Calculated properties

compound, symmetry, case, functional, remark, result, expt.
Nb2CN, Amm2, -, SOGGA, -, formation energy per atom -0.77 eV atom⁻¹, -
Au1 Ru1, No. 129, in the NiAu lattice, PBEsol+DMFT, -, maximum long-time d-shell magnetic moment in the paramagnetic phase 0.213 μB; largest unscreened (instantaneous) d-shell local moment 1.573 μB; quasiparticle mass enhancement 1.254, -
Cu1 O1 S1 Sc1, No. 129, -, HSE06, -, calculated lowest direct bandgap 2.675 eV, -
Bi1 In1 O4, No. 15, -, PBEsol, -, volume 12.6 Å^3/atom, -
CsIBr6, R-3m, -, SevenNet-l3i5 (machine-learned potential), -, lowest optical phonon frequency at Γ (imaginary shown as negative) 17.90 cm⁻¹, -
Mg3Cu2Ag3, P-62m, -, PBEsol, -, bulk elastic modulus 79 GPa, -
ruthenium diboride (RuB₂), No. 59, -, r²SCAN+D3(BJ)+SOC, -, D(E) averaged from about 0.2 eV below to about 0.2 eV above E_F 0.192 states/eV per atom, -
CoSi2, I4/mcm, at 6 GPa, r2SCAN, -, volume 11.5 Å^3/atom, CoSi2 (Fm-3m) at ambient pressure: volume 12.87 Å³/atom (diffraction)
Al8 In1, No. 139, -, PBEsol+D3(BJ), doubtful, D(E) averaged from about 0.2 eV below to about 0.2 eV above E_F 0.385 states/eV per atom, -
Ca1 Pd1 Te1, No. 187, -, r2SCAN, doubtful, phonon-induced electrical resistivity parallel to the basal plane at room temperature 118.4 μΩ-cm; phonon resistivity ρ_ph parallel to c at room temperature 127.8 μΩ-cm; dimensionless electron–phonon coupling λ_el-ph 0.269; electron mean free path at room temperature 7.801 nm, -
KLi2SbSe2S2, Fmm2, -, HSE06, -, calculated band-gap energy 2.75 eV, -
Au1 Ca1 Cu1 Ge2, No. 119, -, PBEsol, -, formation energy per atom -0.44 eV atom⁻¹, -
Cu3 S2 Te2 V1, No. 35, -, r2SCAN, -, formation energy per atom -0.52 eV atom⁻¹, -
Hf4CO3, Pm-3m, -, r2SCAN, -, D(E) averaged from about 0.2 eV below to about 0.2 eV above E_F 0.421 states/eV per atom, -
Ge7 Si3 Sn2, No. 156, -, SG4, -, arithmetic mean of the Voigt and Reuss shear moduli 36.38 GPa; VRH Young's modulus 92.34 GPa; elastic tensor component C11 114.0 GPa; elastic tensor component C12 47.63 GPa; elastic tensor component C13 32.48 GPa; elastic tensor component C33 147.7 GPa, -
Ni1 Pd1, No. 166, -, PET-OMat-S (machine-learned potential), -, lowest optical phonon frequency at Γ (imaginary shown as negative) 76.98 cm⁻¹, -
ordered Mg₀.₂₅Cd₀.₇₅Te₀.₇₅S₀.₂₅, No. 8, -, PBEsol, doubtful, direction-averaged optical dielectric constant 7.430; static refractive index n(0) averaged over directions 2.726, -
ordered Mg₀.₅Hg₀.₅Si₀.₅Ge₀.₅As₂, No. 82, -, PBEsol, -, arithmetic mean of the Voigt and Reuss shear moduli 27.77 GPa; VRH Young's modulus 72.46 GPa; elastic tensor component C11 89.59 GPa; elastic tensor component C12 49.01 GPa; elastic tensor component C13 50.02 GPa; elastic tensor component C33 79.34 GPa, -
F1 Li2 O2 Rh1, No. 164, -, RPA@r²SCAN, -, formation energy per atom -1.98 eV atom⁻¹, -
Br3 Cs4 Cu1, No. 65, -, DD-r²SCANH, -, calculated band-gap energy 3.98 eV, -
In2Al, I4/mcm, -, PBEsol, -, volume 23.0 Å^3/atom, -
Ag2 Mg2 P4 Sr3, No. 164, "biaxially strained by +2% in the (10-10) plane, cell otherwise fixed", optB86b-vdW, -, calculated lowest direct bandgap 0.333 eV, -
Heusler GdPd₂In, -, -, PBEsol+U+SOC, -, D(E) averaged from about 0.2 eV below to about 0.2 eV above E_F 0.562 states/eV per atom; largest local spin magnetic moment μ_spin 6.882 μB; highest atom-resolved orbital moment m_L in absolute value 0.002 μB, -
ordered Na₀.₅Li₀.₅HgI₃, No. 8, -, PET-MAD-S 1.6 (machine-learned potential), -, formation energy per atom -0.92 eV atom⁻¹, -
SrAg5, F-43m, at 1.5 GPa, HISS, -, volume 21.1 Å^3/atom, SrAg5 (P6/mmm) at ambient pressure: volume 21.47 Å³/atom (diffraction)
La2GaAl2Ge, P-6m2, -0.5% biaxial strain in the (0001) plane, SevenNet-0 (machine-learned potential), -, lowest optical phonon frequency at Γ (imaginary shown as negative) 54.31 cm⁻¹, -
Br5 Ca2 Cd1 I1, No. 8, -1.2% strain applied along the [010] axis, HSE06+D3(BJ), -, calculated lowest direct bandgap 3.931 eV; strain energy E_s 0.532 meV atom⁻¹; applied uniaxial stress (σ > 0 for tension) -0.466 GPa, -
As1 Ni1 Pd1, No. 189, -, HSE06, -, calculated band-gap energy 0.00 eV, -
Ge1 Si5, No. 156, pressurized to 0.5 GPa, r2SCAN, without LO-TO splitting, top zone-centre optical mode 510 cm⁻¹, -
In1 Mn1, No. 123, -, AM05, -, net magnetic moment μ 1.47 Bohr magnetons per atom, -
Ag3 In2 Ni1, No. 6, -, r2SCAN, -, volume 17.5 Å^3/atom, -
Cr3 Mo1 Nb2, No. 166, -, rev-vdW-DF2, -, D(E) averaged from about 0.2 eV below to about 0.2 eV above E_F 1.256 states/eV per atom, -